DFT results

formula & space group & measured & method & V/N [A^3/atom] \\
\hline
La₄Os₁₂Ir₃As₄₉ & R3, No. 146 & - & r2SCAN meta-GGA & 18.7 \\
SrNb₂O₆ & Pbcn, No. 60 & SrNb2O6 (P21/c): volume = 13.18 Å³/atom (diffraction) & HSEsol & 13.0 \\
Mg3RuIr6ZnP6 & R-3m & - & DFT (PBEsol) & 14.1 \\
Sr₄Bi₂Te & I4̄2d, No. 122 & - & r2SCAN+rVV10 & 36.3 \\
YAcSe3 & Cmcm & - & r2SCAN+rVV10 & 28.7 \\
BaSrRhPdB₂N₂ & P4̄m2, No. 115 & - & r2SCAN meta-GGA & 15.3 \\
La₃RuIr₂In₃ & P6̄2m, No. 189 & - & DFT-LDA & 21.9 \\
YHf₃N₅ & Cmcm, No. 63 & - & DFT (PBEsol) & 12.3 \\
Co₄Be₅Ge & R3̄m, No. 166 & - & r2SCAN meta-GGA & 9.2 \\
In₈Al₄SbAs₁₁ & Pm, No. 6 & - & r2SCAN+rVV10 & 26.6 \\
CuTcO4 & P3121 & - & r2SCAN meta-GGA & 16.4 \\
LiY₂AgTe₄ & P4̄, No. 81 & - & r2SCAN+rVV10 & 29.6 \\